{"compound": "rhombohedral Ni3CoGeSi3", "space_group": "R3, No. 146", "system": "+1.5% biaxial strain in the (0001) plane", "method": "DFT-PBEsol", "average DOS within approximately ±0.2 eV of the Fermi level [states/eV per atom]": 0.366, "energy relative to the unstrained structure [meV atom⁻¹]": 4.534, "⟨σ_∥⟩ (tension positive) [GPa]": 4.253}
{"compound": "rhombohedral COSe", "space_group": "R3m, No. 160", "system": "at 1 GPa", "method": "PET-OMAD-S+D3(BJ) (machine-learned potential)", "mean atomic volume [Å3/atom]": 19.3}
{"compound": "tetragonal Zr2LaCd3", "space_group": "P4/mmm, No. 123", "method": "WC", "average DOS within approximately ±0.2 eV of the Fermi level [states/eV per atom]": 1.047}
{"compound": "H6FeO3F3", "space_group": "R3m", "method": "DFT-PBEsol", "remark": "not the ground state", "mass density [g cm⁻³]": 2.223, "mean nearest-neighbour (NN) spacing [Å]": 1.202, "avg. NN distance at the Fe site (6 neighbors) [Å]": 1.973, "experimental value": "H6FeO3F3 (tetragonal, P4/n): density 2.3 g/cm³ (298 K)"}
{"compound": "triclinic C10H6Cl2N2S2", "space_group": "P-1, No. 2", "system": "at 2 GPa", "method": "SCAN+rVV10", "electron effective mass m* [m_0]": 0.80}
{"compound": "cubic Au7Ir", "space_group": "Fm-3m, No. 225", "method": "DFT-r2SCAN", "incompressibility [GPa]": 175}
{"compound": "monoclinic Sb2PTe3", "space_group": "Cm, No. 8", "system": "+1% uniaxial strain along [001], other dimensions held", "method": "r²SCAN+D3(BJ)", "energy relative to the unstrained structure [meV atom⁻¹]": 0.553, "uniaxial stress (tension positive) [GPa]": 0.567}
{"compound": "cubic SnNiFe", "space_group": "F-43m, No. 216", "method": "DFT-PBEsol", "E_form [eV atom⁻¹]": 0.05}
{"compound": "monoclinic Cu2BeSiTeSe3", "space_group": "Pm, No. 6", "method": "DFT-PBEsol", "mass density [g cm⁻³]": 5.255, "mean nearest-neighbour (NN) spacing [Å]": 2.303, "unit cell dimension a [Å]": 6.708, "unit-cell parameter b [Å]": 7.808, "length of lattice vector c [Å]": 6.750, "∠(a, c) of the conventional cell [degrees]": 109.1}
{"compound": "monoclinic C5H4O3", "space_group": "P21/c, No. 14", "method": "MACE-MPA-0+D3(BJ) (machine-learned potential)", "remark": "doubtful: it relaxed to a cell whose proportions differ from the given one's by over 8%", "mean atomic volume [Å3/atom]": 11.2, "experimental value": "volume 9.97 Å³/atom (120 K, diffraction)"}
{"compound": "rhombohedral Ga4NiPt2Y", "space_group": "R-3m, No. 166", "method": "DFT-r2SCAN", "mean atomic volume [Å3/atom]": 16.4}
{"compound": "monoclinic In2BAl5N8", "space_group": "Cm, No. 8", "method": "DFT-PBEsol", "E_form [eV atom⁻¹]": -0.87}
{"compound": "rhombohedral Sc4Pb2BaO9", "space_group": "R-3m, No. 166", "method": "DFT-PBEsol", "hole effective mass (harmonic mean over directions) [m_0]": 1.623}
{"compound": "trigonal LuLaO3", "space_group": "P3m1, No. 156", "system": "-0.75% uniaxial strain along [11-20]", "method": "AM05", "hole effective mass (harmonic mean over directions) [m_0]": 1.105}
{"compound": "trigonal PtAg2F6", "space_group": "P-3m1, No. 164", "system": "on the lattice of K2PtF6", "method": "DFT-PBEsol", "electron effective mass m* [m_0]": 0.53}
{"compound": "Zn2HgS3", "space_group": "P1", "method": "DFT-PBEsol", "hole effective mass (harmonic mean over directions) [m_0]": 0.550}
{"compound": "hexagonal Al2CuPtTi2", "space_group": "P-6m2, No. 187", "method": "OFR2", "average DOS within approximately ±0.2 eV of the Fermi level [states/eV per atom]": 0.844}
{"compound": "triclinic C7H5Br2NO2", "space_group": "P-1, No. 2", "method": "DFT-r2SCAN", "computed band gap E_g [eV]": 2.90}
{"compound": "rhombohedral CdLaPS", "space_group": "R-3m, No. 166", "method": "DFT-HSE06", "computed lowest direct band-gap energy E_dir [eV]": 1.569}
{"compound": "rhombohedral In3MgCa3Sr", "space_group": "R3m, No. 160", "system": "R3m order with 25% unlike pairs", "method": "DFT-r2SCAN", "mass density [g cm⁻³]": 3.985, "mean nearest-neighbour (NN) spacing [Å]": 3.326, "unit cell dimension a [Å]": 5.534, "length of lattice vector c [Å]": 54.36}
{"compound": "orthorhombic PdK2H3Cl", "space_group": "Amm2, No. 38", "method": "PET-MAD-S 1.6 (machine-learned potential)", "softest optical mode frequency at q = 0 (negative if unstable) [cm^-1]": 88.00}
{"compound": "trigonal LuLi3As2", "space_group": "P-3m1, No. 164", "method": "DFT-PBEsol", "c44 [GPa]": 52.47, "ν (Hill average)": 0.165, "longitudinal sound velocity v_l (polycrystalline) [km s⁻¹]": 4.663, "polycrystalline shear wave velocity [km s⁻¹]": 2.953, "Debye temperature (elastic) [K]": 380.9}
{"compound": "HfRh4Zn2Si", "space_group": "P4/mmm", "method": "DFT-HSE06", "remark": "without LO-TO splitting", "highest-frequency Γ mode without LO–TO splitting [cm^-1]": 295}
{"compound": "tetragonal ScFeBi2O6", "space_group": "P4/mmm, No. 123", "method": "DFT-PBEsol", "mean atomic volume [Å3/atom]": 11.9}
{"compound": "tetragonal NiCuTi4", "space_group": "P4/mmm, No. 123", "method": "mBEEF", "average DOS within approximately ±0.2 eV of the Fermi level [states/eV per atom]": 0.643}
{"compound": "monoclinic C8H6N2S6", "space_group": "P21/c, No. 14", "system": "at 1.5 GPa", "method": "r²SCAN+D3(BJ)", "softest optical mode frequency at q = 0 (negative if unstable) [cm^-1]": 34.03}
{"compound": "NbMo3Se7Te", "space_group": "P3m1", "method": "DFT (LDA)", "average DOS within approximately ±0.4 eV of the Fermi level [states/eV per atom]": 0.262}
{"compound": "C6Br6", "space_group": "P21/c", "system": "-0.75% biaxial strain in the (100) plane", "method": "r²SCAN+D3(BJ)-ATM+SOC", "electron effective mass m* [m_0]": 0.66}
{"compound": "trigonal In2NiAu", "space_group": "P3m1, No. 156", "method": "DFT-PBEsol", "mean atomic volume [Å3/atom]": 18.9}
{"compound": "HfZrTiSe6", "space_group": "Cm", "system": "+2% uniaxial strain along [100], other dimensions held", "method": "HSE06+D3", "mean nearest-neighbour (NN) spacing [Å]": 2.613, "shortest Zr–neighbor distance in the first coordination shell [Å]": 2.671, "longest Zr–X distance (X = first-shell neighbor) [Å]": 2.714}
{"compound": "Si6CSn4Ge", "space_group": "P1", "system": "-1% biaxial strain in the (010) plane", "method": "PET-MAD-S 1.6 (machine-learned potential)", "mean atomic volume [Å3/atom]": 22.1}
{"compound": "orthorhombic MnGaCu2Se4", "space_group": "Aem2, No. 39", "method": "SOGGA11", "remark": "not the ground state", "net spin moment [μ_B/atom]": 0.52}